First-principles data

## rocksalt CeO, -1.5% biaxial strain parallel to (111)
SevenNet-0 (machine-learned potential) results
volume: 15 Å³ per atom

## GdZnPO (R-3m)
GGA-PBE results
net magnetic moment: 1.8 μB per atom

## monoclinic SrCu₂N₂ (P2/m, no. 10), +0.75% biaxial strain parallel to (010)
GGA-PBE results
density of states within about 0.2 eV of the Fermi level: 0.711 states/eV per atom
energy relative to the unstrained cell: 0.734 meV/atom
mean in-plane stress, positive in tension: 1.163 GPa

## cinnabar (HgS) (P3221), -2.25% biaxial strain in the (10-10) plane, other dimensions held
PBE+D3(BJ) results
remark: without LO-TO splitting
highest zone-center phonon frequency: 320 cm⁻¹
measured: unstrained HgS (P3121): highest zone-centre phonon = 342 cm⁻¹ (Raman and infrared spectroscopy)

## WReTe4, sheet
revPBE results
density of states within about 0.2 eV of the Fermi level: 0.334 states/eV per atom

## rhombohedral Cd₂SnSiO₆ (R3, no. 146)
GGA-PBEsol results
mean electron effective mass: 0.21 electron masses

## Hf2ZrCN2 (P-3m1)
SevenNet-0 (machine-learned potential) results
volume: 12 Å³ per atom

## cubic MnTe (Fm-3m, no. 225), ferromagnetic configuration
GGA-PBE results
volume: 24 Å³ per atom
measured: MnTe (P63/mmc): volume = 25.25 Å³/atom (diffraction)

## hexagonal WS₂ (P6₃/mmc, no. 194), -1.2% biaxial strain parallel to (0001)
GFN1-xTB (tight binding) results
theoretical band gap: 1.8 eV
measured: WS2 (layered van der Waals crystal, P63/mmc): band gap = 1.4 eV (300 K, ionic liquid-gated ambipolar transistor transfer curves)

## half-Heusler MgAuSn (F-43m, no. 216)
PET-OMat-S (machine-learned potential) results
shear modulus (Hill average): 10.05 GPa
Young's modulus (Hill average): 28.63 GPa
elastic constant C11: 72.55 GPa
elastic constant C12: 57.43 GPa
elastic constant C44: 12.17 GPa
Poisson's ratio (Hill average): 0.424

## rhombohedral Ga₄NAs₃ (R3m, no. 160)
DFT-LDA results
density of states within about 0.2 eV of the Fermi level: 0.087 states/eV per atom

## orthorhombic WTiMo₂Te₈ (Pmm2, no. 25)
rev-vdW-DF2 results
formation energy: -0.3 eV per atom

## orthorhombic ordered Zr₀.₅Hf₀.₅C (Pmmn, no. 59), cell parameters taken from ZrTiC₂
r²SCAN results
density of states within about 0.2 eV of the Fermi level: 0.118 states/eV per atom

## CuInS2 (R-3m)
SevenNet-l3i5 (machine-learned potential) results
remark: without LO-TO splitting
highest zone-center phonon frequency: 240 cm⁻¹
measured: CuInS2 (I-42d): highest zone-centre phonon = 328 cm⁻¹ (infrared spectroscopy)

## β-quartz SiO₂, -3% biaxial strain parallel to (0001)
GGA-PBEsol results
mean electron effective mass: 0.52 electron masses
measured: SiO2 (amorphous): electron mass = 0.5 m_e (film, tunnelling effective mass, thermally grown thin oxide, Fowler-Nordheim tunnelling)

## orthorhombic Al₃P₂As (Imm2, no. 44)
GGA-PBEsol results
lattice constant a: 3.915 Å
lattice constant b: 11.74 Å
lattice constant c: 5.537 Å
density: 2.842 g/cm³
mean distance to the nearest neighbour: 2.381 Å